First-principles data

GGA-PBE run on Ba1 Hf2 O6 Sr1 (space group P4/mmm, No. 123), (001)-plane biaxial strain: +0.8% (remark: doubtful) finished: direction-averaged hole mass mh (harmonic mean) = 1.272 m_0
GGA-PBEsol run on Ca3 Hf2 O9 Zr1 (space group P4/mmm, No. 123) finished: density = 5.800 g cm⁻³, average nearest-neighbour interatomic distance = 2.207 Å, a-axis lattice constant = 4.081 Å, c-axis lattice parameter = 12.25 Å, average nearest-neighbor distance at the 12-coordinate Ca site = 2.886 Å
GGA-PBEsol run on HfNbTiO6 (space group Imm2) finished: electronic density of states near the Fermi level (within about 0.2 eV) = 0.714 states/eV per atom, spin polarisation in the vicinity of the Fermi level = 20.88 %, maximum local spin moment = 0.404 μ_B
PBEsol+D3 run on B4 MgO, at a pressure of 6 GPa finished: direction-averaged hole mass mh (harmonic mean) = 0.845 m_0
r²SCAN run on As2 Mn1 Ni1 O6 (space group C2/c, No. 15) finished: maximum local spin moment = 3.030 μ_B
GGA-PBEsol run on WMoO6 (space group P21) (remark: without LO-TO splitting) finished: highest-frequency Γ mode without LO–TO splitting = 1014 cm-1
GGA-PBEsol run on O8 Ti1 V3 (space group P2/m, No. 10), (001)-plane biaxial strain: -0.5% finished: magnetization M = 0.25 μB per atom
HSE06@PBE run on Mg3Cd4HgTe8 (space group Pm) finished: calculated smallest direct gap = 1.737 eV
rev-vdW-DF2 run on Cl1 Ga2 P1 (space group R3m, No. 160) finished: volume = 25.5 Å³ per atom
revPBE+D3(BJ) run on Ba8 H2 O1 P4 (space group I4/mmm, No. 139) finished: direction-averaged hole mass mh (harmonic mean) = 0.333 m_0
vdW-DF-cx run on Al1 Bi1 O3 (space group R-3c, No. 167) finished: volume = 10.9 Å³ per atom
HSE06@PBE run on S3 Se1 Sn2 (space group P3m1, No. 156), +0.75% shear deformation between [11-20] and [1-100] finished: calculated smallest direct gap = 1.741 eV
GGA-PBE run on CdCuO2 (space group P4/mmm) (remark: without LO-TO splitting) finished: highest-frequency Γ mode without LO–TO splitting = 570 cm-1
PET-OMat-S (machine-learned potential) run on murashkoite (FeP), (001)-plane biaxial strain: -1% finished: volume = 11.2 Å³ per atom; vs measured: unstrained FeP (Pnma): volume = 11.80 Å³/atom (diffraction)
vdW-DF-C09 run on S1 Se1 Sn1, freestanding sheet (remark: without LO-TO splitting) finished: highest-frequency Γ mode without LO–TO splitting = 328 cm-1
GGA-PBE run on O8 Ti3 V1 (space group Immm, No. 71) finished: magnetization M = 0.08 μB per atom
SevenNet-0 (machine-learned potential) run on Al1 Eu1 Ga3 (space group I4mm, No. 107) finished: modulus of rigidity (Hill average) = 10.27 GPa, Hill-averaged Young's modulus = 28.87 GPa, C11 = 58.98 GPa, C12 = 41.38 GPa, C13 = 46.62 GPa, C33 = 80.35 GPa
rev-vdW-DF2 run on Sn2Te3S (space group Cm), +3% biaxial strain in the (010) plane (remark: doubtful) finished: energy relative to the unstrained structure = 6.300 meV/atom
DFT-LDA run on rhombohedral perovskite RbGeI3 finished: bulk modulus K = 17 GPa
GGA-PBEsol run on Mo1 O9 W2 (space group Cmmm, No. 65), (001)-plane biaxial strain: +2% finished: volume = 15.6 Å³ per atom
r2SCAN+rVV10 run on O6 Pb2 Ti1 Zr1 (space group Pmm2, No. 25), (010)-plane biaxial strain: +2.4% (remark: doubtful) finished: direction-averaged hole mass mh (harmonic mean) = 0.599 m_0
SCAN run on β-tin Si, ε_[110] = +4.5%, uniaxial finished: calculated Eg = 0.00 eV; vs measured: unstrained Si (diamond, Fd-3m): band gap = 1.14 eV (298 K)
PET-OMat-S (machine-learned potential) run on Sb1 Sc1 Se2 Te1, freestanding sheet (remark: without LO-TO splitting) finished: highest-frequency Γ mode without LO–TO splitting = 251 cm-1
GGA-PBE run on SnCdZn2O4 (space group Pm) (remark: doubtful) finished: direction-averaged hole mass mh (harmonic mean) = 0.852 m_0
GGA-PBEsol run on γ-Ni finished: a-axis lattice constant = 3.466 Å, density = 9.366 g cm⁻³, average nearest-neighbour interatomic distance = 2.451 Å; vs measured: a = 3.5 Å (fcc, 298 K), density = 8.85 g/cm³ (99.5% pure)
GGA-PBEsol run on C1 O4 Si1 (space group P2, No. 3), (010)-plane biaxial strain: -1.2% finished: volume = 9.4 Å³ per atom
r²SCAN run on Al2 N1 P1 (space group P-4m2, No. 115) finished: electron effective mass m* = 0.34 m_0
GGA-PBEsol run on Ca1 Li1 Tl2 (space group F-43m, No. 216) finished: electronic density of states near the Fermi level (within about 0.2 eV) = 0.569 states/eV per atom, Fermi velocity averaged over the Fermi surface = 6.048 10⁵ m/s
PBE0 run on Cd1 Mn1 Se2 (space group Pm, No. 6), (100)-plane biaxial strain: +3% finished: calculated Eg = 2.69 eV
GGA-PBE run on Bi1 O3 Sc1 (space group R3c, No. 161) finished: density = 7.103 g cm⁻³, average nearest-neighbour interatomic distance = 2.120 Å, a-axis lattice constant = 5.783 Å, c-axis lattice parameter = 14.62 Å, average nearest-neighbor distance at the 6-coordinate Bi site = 2.422 Å
MACE-MPA-0 (machine-learned potential) run on O6 Ru1 Sr2 Zr1 (space group P4/mmm, No. 123) (remark: not the ground state; without LO-TO splitting) finished: highest-frequency Γ mode without LO–TO splitting = 713 cm-1
MACE-MPA-0+D3(BJ) (machine-learned potential) run on Ge1 O4 Zr1 (space group I-4m2, No. 119) finished: volume = 12.8 Å³ per atom; vs measured: Ge1 O4 Zr1 (I41/a): volume = 10.41 Å³/atom (diffraction)